Simulation summary

Compound & Space group & Case & Theory & Remark & Result & experiment \\
\hline
BaSr4Ca & #38 & - & optB88-vdW & - & density of states within about 0.2 eV of the Fermi level 1.229 states/eV per atom & - \\
Pb2CdS3 & #71 & - & PET-OMat-S (machine-learned potential) & - & shear modulus (Hill average) 21.35 GPa; Young's modulus (Hill average) 56.55 GPa; Poisson's ratio (Hill average) 0.324; longitudinal speed of sound in a polycrystal 3.452 km/s; transverse speed of sound in a polycrystal 1.760 km/s; elastic Debye temperature 200.8 K & - \\
La2MnFeO6 & #148 & - & DFT-r2SCAN & - & volume 12 Å³/atom & - \\
MgP2O6 & #162 & - & DFT-r2SCAN & - & calculated band gap 7.1 eV & - \\
Fe2Sb3 & #167 & - & BLYP & - & magnetic moment 0.2 μB/atom & - \\
ordered Mg0.2Zn0.8O & #71 & under biaxial strain of +2% in the (001) plane & DFT-r2SCAN & - & calculated smallest direct gap 1.828 eV & Mg0.2Zn0.8O (alloy, Fm-3m): smallest direct gap = 4.73 eV (film, abstract says band gap) \\
A15 Nb3Au & - & - & optB88-vdW & - & bulk modulus 191 GPa & - \\
R-Nb2O5 & - & - & DFT-HSE06 & - & calculated smallest direct gap 4.509 eV; hole mass (harmonic mean over directions) 1.874 m_e & Nb2O5 (orthorhombic, Pbam): band gap = 3.5 eV \\
KInCl3 & R-3 & - & SevenNet-l3i5 (machine-learned potential) & - & elastic constant C44 5.31 GPa; Poisson's ratio (Hill average) 0.360; longitudinal speed of sound in a polycrystal 2.839 km/s; transverse speed of sound in a polycrystal 1.329 km/s; elastic Debye temperature 139.6 K & - \\
ordered LaPdAl0.5In0.5Ga2 & #25 & - & DFT-r2SCAN & - & bulk modulus 87 GPa & - \\
ordered Hf0.2Zr0.8N & #139 & under biaxial strain of -1.2% in the (001) plane & PET-MAD-S 1.6 (machine-learned potential) & - & volume 12 Å³/atom & - \\
MnCoLi2 & P4/mmm & - & DFT-r2SCAN & doubtful & formation energy 0.2 eV/atom & - \\
InMnVF6 & #163 & - & MS-B86bl & - & magnetic moment 0.8 μB/atom & - \\
Cu3Nb2S8 & P-3m1 & - & HSE06+D3(BJ) & - & magnetic moment 0.2 μB/atom & - \\
BaAlGe & #187 & - & PET-OMAD-S (machine-learned potential) & without LO-TO splitting & highest zone-center phonon 337 cm-1 & - \\
LiLa2RuO6 & #12 & under biaxial strain of -1.2% in the (001) plane & HLE16 & - & magnetic moment 0.3 μB/atom & - \\
FeMg6Ge2 & #189 & - & r²SCAN+SOC & - & magnetic moment 0.2 μB/atom & - \\
Mg5Zr3 & #139 & - & MS-PBEl & - & volume 22 Å³/atom & - \\
HfWSe4 & #10 & - & DFT (LDA) & doubtful: it includes the strain energy of another functional's geometry & formation energy -0.8 eV/atom & - \\
RbKAuP & #11 & - & SevenNet-l3i5 (machine-learned potential) & without LO-TO splitting & highest zone-center phonon 298 cm-1 & - \\
ScAgSe2 & #156 & - & DFT-r2SCAN & - & bulk modulus 63 GPa & - \\
SrZnGe2O6 & #148 & - & PBEsol+D3 & - & formation energy -2.2 eV/atom & - \\
BeCu2GeS4 & #82 & - & LAK & - & median energy of the optical transitions 6.086 eV & - \\
SrTaNO2 & #26 & uniaxial strain ∥ [010]: +1% & DFT-HSE06 & - & longest distance from Ta to its first shell of neighbours 2.260 Å; mean transverse strain -0.209 % & - \\